Simulation summary

* Nb₃Ge₂ (space group P4/mbm, no. 127), element: Nb: r2SCAN, initial state alone mean initial-state EB(Nb 3d5/2) 203.54 eV, site-to-site spread (max − min) of Nb 3d5/2 binding energies in the initial-state approximation 0.30 eV
* Nd₄N₂S₃ (space group C2/m, no. 12): DFT-HSE06 (remark: 4f levels left out) calculated smallest direct gap 2.11 eV, calculated band gap including spin-orbit coupling 2.06 eV
* Nb₁₂Ga₃Sb (space group Pmmm, no. 47): DFT-r2SCAN surface energy γ of the lowest-energy face in its most stable termination 1.52 J m-2, electron work function for the energetically most favorable surface orientation and termination 4.23 eV
* AgBiBr₄ (space group P2/m, no. 10): a search for hops corrected in HSE06 (with a learned potential, which alone relaxed some or all structures) Em(V_Br) along the lowest-barrier path (HSE06) 0.17 eV
* Er₂CdS₄ (space group Fd3̄m, no. 227): r2SCAN+rVV10 (remark: 4f moments left out) magnetic moment 0.00 Bohr magnetons per atom
* Ba2InO (space group Cmcm): r2SCAN+rVV10 E_f -1.62 eV per atom
* Nb₅V₂ (space group I4/mmm, no. 139): DFT-r2SCAN magnetic moment 0.00 Bohr magnetons per atom
* CaGe₄O₉ (space group C2, no. 5): G0W0@r2SCAN, before the exciton calculated QP gap Eg (G₀W₀, no e–h interaction) 6.11 eV
* TaO (space group Pm3̄m, no. 221): DFT-r2SCAN average volume per atom 12.4 Å³/atom [lab value: TaO (Fm-3m): volume 10.50 Å³/atom (diffraction)]
* SrNb₂O₆ (space group Pm3̄, no. 200): r2SCAN+rVV10 calculated band gap Eg 1.96 eV [lab value: SrNb2O6 (P21/c): band gap 4.18 eV (powder, UV-vis diffuse reflectance absorption edge)]
* CaGeSe₂ (space group Pm, no. 6): G0W0@r2SCAN (with r2SCAN's spin-orbit coupling added) calculated direct bandgap Eg,dir (G0W0 with SOC) 1.16 eV, calculated ΔEg (direct minus fundamental, SOC-corrected G0W0) 0.00 eV
* Sb₄Te₅Se(201̄) (space group Cm, no. 8): r2SCAN+rVV10 surface energy per unit area 0.33 J m-2
* Mg12Zn11GeSe24 (space group Pm): HSEsol average volume per atom 24.4 Å³/atom
* TiCoNi₂(100) (space group Amm2, no. 38): DFT-r2SCAN surface energy per unit area 2.37 J m-2
* CaMg₈Hg₃Zn₄S₁₆ (space group I4̄m2, no. 119): r2SCANh E_f -1.26 eV per atom
* Pd6PtZn2 (space group P42/mnm): DFT-r2SCAN density 12.17 g/cm^3, energy above the convex hull of competing phases 18 meV/atom, E_coh per atom 4.01 eV per atom, DOS at the Fermi level 0.88 per eV per atom